At the PBEsol+D3(BJ) level, trigonal Hg2ZnSb2 (P3m1, trigonal) (+1% biaxial strain in the (0001) plane, other dimensions held) shows a density of states within about 0.2 eV of the Fermi level of 0.436 states/eV per atom.

According to DFT-r2SCAN, Cd3SbBr3 (Pm-3m) (-3.6% biaxial strain in the (111) plane, other dimensions held) has a density of states within about 0.2 eV of the Fermi level of 0.114 states/eV per atom, an energy relative to the unstrained cell of 27.52 meV/atom and a mean in-plane stress, positive in tension of -4.404 GPa.

At the DFT-r2SCAN level, hexagonal In3AuAl3Ge2 (P-62m, hexagonal) (+1.2% biaxial strain in the (10-10) plane) shows a density of states within about 0.2 eV of the Fermi level of 0.341 states/eV per atom and a mean in-plane stress, positive in tension of 1.343 GPa.

According to SG4, hexagonal YRu2Cd3 (P6/mmm, hexagonal) (at 15 GPa) has a density of states within about 0.2 eV of the Fermi level of 0.867 states/eV per atom.

According to WC, hexagonal BaHgBi (P6_3/mmc, hexagonal) has a density of states within about 0.2 eV of the Fermi level of 0.485 states/eV per atom.

According to DFT-PBEsol, Heusler Co2FeSi (+3% uniaxial strain along [111]) has a density of states within about 0.2 eV of the Fermi level of 1.228 states/eV per atom, a mean Fermi velocity of 2.081 10⁵ m/s, a spin polarisation near the Fermi level of -69.96 %, a largest spin moment on one atom of 2.695 μB, a magnetocrystalline anisotropy (positive for an easy axis) of 0.037 meV/atom and a magnetocrystalline anisotropy per volume (positive for an easy axis) of 0.542 MJ/m³. Measurements on unstrained Co2FeSi (L2_1 full Heusler, Fm-3m) find an ordered moment of 2.6 μB (for Fe, 300 K, XMCD at L2).

At the DFT-r2SCAN level, tetragonal Mg4CuGa (I422, tetragonal) shows a density of states within about 0.2 eV of the Fermi level of 0.340 states/eV per atom.

At the DFT-r2SCAN level, rhombohedral MgCrH6 (R-3, rhombohedral) shows a density of states within about 0.2 eV of the Fermi level of 0.091 states/eV per atom, a spin polarisation near the Fermi level of 29.56 % and a largest spin moment on one atom of 2.537 μB.

According to DFT-r2SCAN, trigonal HfTaSe4 (P-3m1, trigonal) (+1.5% biaxial strain in the (0001) plane) has a density of states within about 0.2 eV of the Fermi level of 0.404 states/eV per atom.

At the r2SCAN+D3(BJ) level, trigonal HfTiVS6 (P3m1, trigonal) (on the lattice of HfTiVSe6) shows a density of states within about 0.2 eV of the Fermi level of 0.313 states/eV per atom, a spin polarisation near the Fermi level of 91.82 % and a largest spin moment on one atom of 1.369 μB.

According to HSEsol, La2BiAs (P4/mmm) has a density of states within about 0.2 eV of the Fermi level of 0.057 states/eV per atom.

At the DFT (LDA) level, tetragonal Hg2ZnTe3 (I4/mmm, tetragonal) shows a density of states within about 0.2 eV of the Fermi level of 0.513 states/eV per atom.

At the rev-vdW-DF2 level, monoclinic VPtS4 (P2/m, monoclinic) shows a density of states within about 0.2 eV of the Fermi level of 0.422 states/eV per atom, a spin polarisation near the Fermi level of 78.43 % and a largest spin moment on one atom of 1.102 μB.

At the DFT-r2SCAN level, rhombohedral NiCu2Sn4 (R-3m, rhombohedral) (-4.5% biaxial strain in the (0001) plane) shows a density of states within about 0.2 eV of the Fermi level of 0.387 states/eV per atom, an energy relative to the unstrained cell of 42.02 meV/atom and a mean in-plane stress, positive in tension of -7.595 GPa.

According to TM, Co3SiTe4 (I-42m) has a density of states within about 0.2 eV of the Fermi level of 1.083 states/eV per atom.

At the DFT-r2SCAN level, orthorhombic TaV2Cr4Mo (Pmmm, orthorhombic) shows a density of states within about 0.2 eV of the Fermi level of 0.644 states/eV per atom, a shear modulus (Hill average) of 77.93 GPa, a Young's modulus (Hill average) of 210.8 GPa, a Poisson's ratio (Hill average) of 0.353, a longitudinal speed of sound in a polycrystal of 6.076 km/s and a transverse speed of sound in a polycrystal of 2.897 km/s.